Computed values

formula & symmetry & theory & remark & result & expt. \\
\hline
orthorhombic CsEuI3 & Pnma & PBE & - & largest site-resolved magnetic moment 6.91 μB; magnetic polarization J 0.32 T; ferromagnetic stabilization energy relative to the lowest competing magnetic order 0.0 meV per magnetic atom & - \\
monoclinic CsCrP2S7 & C2 & PBE & - & volumetric mass density 2.58 g/cm3; energy above the convex hull of competing phases -18 meV atom⁻¹; E_coh 3.61 eV/atom & - \\
tetragonal Sr7Hg4Cd3 & P4/mmm & r²SCAN & - & volume 32.0 A^3/atom & - \\
Na4GeO4 & P-1 & r²SCAN & - & total magnetic moment per atom 0.00 Bohr magnetons per atom & - \\
tetragonal AgAuF4 (silver tetrafluoroaurate) & P4/mbm & r²SCAN & - & volume 14.8 A^3/atom & AgAuF4 (I4/mcm): volume 15.12 Å³/atom (diffraction) \\
hexagonal NdRhSn & P-62m & PBE & 4f moments left out & total magnetic moment per atom 0.00 Bohr magnetons per atom & - \\
rhombohedral Sr2Ni3Te2O12 & R3 & r²SCAN & - & volumetric mass density 5.22 g/cm3; energy above the convex hull of competing phases -7 meV atom⁻¹; E_coh 4.62 eV/atom; density of states at the Fermi energy 0.35 per eV per atom & - \\
tetragonal BaHfIr5B2 & P4/mmm & PBE & - & formation enthalpy -0.60 eV/atom & - \\
La3MnSb2O3 & P4/nmm & r²SCAN & - & calculated band gap 0.00 eV & - \\
monoclinic Na2SrV3O9 & P21/c & r2SCAN+U & - & volumetric mass density 3.55 g/cm3; energy above the convex hull of competing phases -2 meV atom⁻¹ & - \\
tetragonal V4Al & I4/m & r²SCAN & - & volumetric mass density 5.44 g/cm3; E_coh 4.67 eV/atom; density of states at the Fermi energy 0.83 per eV per atom & - \\
Li4Ni3ScO8 & R-3m & r²SCAN & - & largest site-resolved magnetic moment 0.84 μB; magnetic polarization J 0.25 T; ferromagnetic stabilization energy relative to the lowest competing magnetic order 8 meV per magnetic atom & - \\
ZrTiN2Cl2 & Pmm2 & r²SCAN & - & r2SCAN-calculated ε_inf 6.13 & - \\
SrMgSn & F-43m & r²SCAN & - & volumetric mass density 3.79 g/cm3; E_coh 2.77 eV/atom & - \\
tetragonal NaBiW2O8 (sodium bismuth tungstate) & I-4 & r²SCAN & - & volume 13.2 A^3/atom & - \\
monoclinic Ag2In2GeS6 & Cc & G₀W₀@r2SCAN (with r2SCAN's spin-orbit coupling added) & - & calculated minimum direct band gap (G0W0+SOC) 2.19 eV; smallest vertical gap minus band gap by single-shot GW including spin-orbit effects 0.00 eV & - \\
monoclinic Y2Mn7O10 & Pm & r2SCAN+U & - & calculated lowest direct bandgap 1.40 eV & - \\
ThRhGe & Pnma & r²SCAN & - & calculated band gap 0.00 eV & - \\
ZrVW & Cmcm & PBE & - & bulk modulus B 179 GPa & - \\
orthorhombic AgPtF6 & Cmcm & r²SCAN & - & total magnetic moment per atom 0.00 Bohr magnetons per atom & - \\
Cs2ReSe4 & Pnma & r2SCAN+rVV10 & - & volume 35.2 A^3/atom & - \\
tetragonal Pt2Au2S3 & I41/amd & HSE06 & - & calculated band gap 1.81 eV & - \\
orthorhombic CdGeN2 (cadmium germanium nitride) & Pna21 & HSE06 & - & calculated band gap 2.31 eV & - \\
trigonal Mg5CdSn3 & P3m1 & r²SCAN & - & total magnetic moment per atom 0.00 Bohr magnetons per atom & - \\